pretulite (ScPO4) / SCAN / volume: 10 Å³ per atom [experimental value: volume = 10.50 Å³/atom (diffraction)]
KInS2 (No. 15) / vdW-DF-cx / volume: 28 Å³ per atom [experimental value: volume = 27.91 Å³/atom (diffraction)]
tetragonal scheelite BiVO4 (I41/a) / r2SCAN+D3 / volume: 13 Å³ per atom [experimental value: BiVO4 (Pbcn): volume = 13.44 Å³/atom (diffraction)]
C14 HfAl2 (No. 194) / SCAN / volume: 17 Å³ per atom
lacunar spinel GaV4Se8 (No. 216) / GGA-PBE / volume: 21 Å³ per atom [experimental value: volume = 20.02 Å³/atom (diffraction)]
hexagonal La2O2S (No. 164) / r²SCAN / volume: 20 Å³ per atom [experimental value: volume = 19.70 Å³/atom (diffraction)]
LiAl(PO4)(OH) (P-1) / DFT-LDA / volume: 9 Å³ per atom [experimental value: volume = 8.90 Å³/atom (diffraction)]
CsDyZnTe3 (No. 63) / r2SCANh / volume: 37 Å³ per atom [experimental value: volume = 35.46 Å³/atom (153 K, diffraction)]
Cs5P5Se12 (No. 81) / r²SCAN / volume: 35 Å³ per atom [experimental value: volume = 33.46 Å³/atom (292 K, diffraction)]
EuTiO3 (No. 221) / HSE06+D3 / volume: 12 Å³ per atom [experimental value: volume = 11.91 Å³/atom (diffraction)]
luberoite (Pt5Se4) / HSE / volume: 19 Å³ per atom [experimental value: volume = 18.35 Å³/atom (diffraction)]
half-Heusler YNiSb / r2SCAN+D4 / volume: 21 Å³ per atom [experimental value: volume = 20.96 Å³/atom (diffraction)]